Calculated properties

When LiRbS [P-6m2] is calculated with GGA-PBEsol, the calculated energy gap is 2.35 eV.
When AlWNbTi [P4mm] is calculated with BEEF-vdW (remark: without LO-TO splitting), the ω_max(Γ) is 306 cm^-1.
When KIBr2 [P63/mmc] is calculated with HSE, the ΔEf is -1.07 eV/atom.
When TiZr7C2N2 [Imm2] is calculated with PET-MAD-S 1.6 (machine-learned potential), the V/N is 16.1 Å³ per atom.
When KAlSe2 [I4/mcm] is calculated with PET-OMAD-S (machine-learned potential), the modulus of rigidity (Hill average) is 17.01 GPa, the isotropic Young's modulus in the Voigt–Reuss–Hill (VRH) scheme is 42.01 GPa, the C11 is 45.32 GPa, the C12 is 13.63 GPa, the C13 is 9.53 GPa and the C33 is 89.43 GPa.
When Zr3S5Te [P3m1] (under uniaxial strain of +3% in the [11-20] direction) is calculated with r²SCAN+D3(BJ), the mean transverse normal strain is -0.623 %.
When PtNb2Si2 [Immm] is calculated with HISS, the V/N is 15.0 Å³ per atom.
We ran HSE on Al10MoNb [P312] and found that its DOS near EF (about ±0.4 eV) is 0.255 states/eV per atom.
We ran CHGNet 0.3.0 (machine-learned potential) on VRb2Cl3F [Immm] (under uniaxial strain of +0.8% in the [001] direction) (remark: not the ground state) and found that its min. optical phonon freq. at Γ (imag. as negative) is 20.84 cm^-1.
We ran r²SCAN+rVV10 on Mo2BC [Amm2] and found that its V/N is 10.0 Å³ per atom.
When Au4Sc [I4/m] is calculated with MACE-MPA-0 (machine-learned potential), the min. optical phonon freq. at Γ (imag. as negative) is 60.58 cm^-1.
When InNa3P2O8 [C2/m] is calculated with HSE06+BSE, the binding energy of the lowest zero-momentum exciton is 0.869 eV and the n(589 nm) with excitonic effects is 1.713.
When Zn5Sc [F-43m] is calculated with LDA, the V/N is 14.8 Å³ per atom.
When TaAu3Se4 [P-43m] is calculated with GGA-PBEsol, the ΔEf is -0.29 eV/atom.
We ran HSE on Ba2PbSrO4 [Cmmm] and found that its largest normal-mode wavenumber at the simulation cell's Brillouin-zone center is 433.0 cm^-1.
We ran LDA on YSc2InN4 [I4/mmm] (+1% uniaxial strain along [110]) and found that its calculated minimum direct band gap is 0.575 eV.
When BiAuO2 [C2/m] is calculated with HSE, the calculated energy gap is 2.09 eV.
When ZnNiBa [P-6m2] is calculated with LDA, the DOS near EF (about ±0.2 eV) is 0.484 states/eV per atom and the Fermi-surface average of vF is 4.514 10⁵ m/s.
When AlPdZr [P6_3/mmc] (at the lattice parameters of ZrNiAl) is calculated with r²SCAN, the mean NN distance is 2.632 Å and the mean distance between the palladium site and the 11 closest atoms is 2.793 Å.
We ran r²SCAN on w-BN [P6_3mc] ((11-20) plane strained biaxially by +0.5%) and found that its lattice parameter a is 2.555 Å, its unit-cell parameter c is 4.233 Å, its density is 3.453 g/cc, its mean NN distance is 1.564 Å, its shortest N nearest-neighbour distance is 1.564 Å and its d_max from N to its first coordination shell is 1.586 Å. When unstrained BN (wurtzite, P63mc) is measured, a = 2.55 Å (300 K) and the density is 3.49 g/cm³ (calculated from X-ray data).
We ran r²SCAN on Au3PdPt2 [P-3m1] and found that its V/N is 16.2 Å³ per atom.
We ran HSE12s on Ir2Ti2Eu [I4/mmm] and found that its min. optical phonon freq. at Γ (imag. as negative) is 93.71 cm^-1.
We ran HSE on Sn3Cu2 [P-3m1] and found that its DOS near EF (about ±0.2 eV) is 0.378 states/eV per atom.
When GaAlAsSb [R3m] is calculated with HSE12s, the calculated minimum direct band gap is 0.227 eV.
When CdSrSbH [P3m1] is calculated with DD-r²SCANH, the calculated energy gap is 1.88 eV.
When B2NAs [R3m] is calculated with PET-OMat-S (machine-learned potential), the min. optical phonon freq. at Γ (imag. as negative) is 120.2 cm^-1.
We ran GGA-PBEsol on Cu3Fe3Sb2As [P-6] (remark: not the ground state) and found that its C44 is -15.47 GPa and its largest on-site spin moment is 2.495 μ_B.
We ran BEEF-vdW on ScBiO2S [P4mm] and found that its V/N is 18.3 Å³ per atom.
When ZnNi4Zr [F-43m] is calculated with MACE-MPA-0 (machine-learned potential), the ΔEf is -0.41 eV/atom.
When MgBaSe2 [P4/mmm] is calculated with GGA-PBEsol (remark: doubtful: the cell and its end members may not have kept one structure), the mixing enthalpy with respect to Fm-3m MgSe and Fm-3m BaSe is 288.4 meV per atom.
When ordered Cd0.25Zn0.75Se [R3m] ((11-20) plane strained biaxially by +2.4%) is calculated with optB88-vdW, the calculated minimum direct band gap is 0.445 eV. In the lab, Cd0.25Zn0.75Se (alloy, F-43m) shows a band gap of 2.46 eV (film, 15 K, photoluminescence).
We ran TM on Sn2C3 [I-4m2] and found that its ΔEf is 1.12 eV/atom.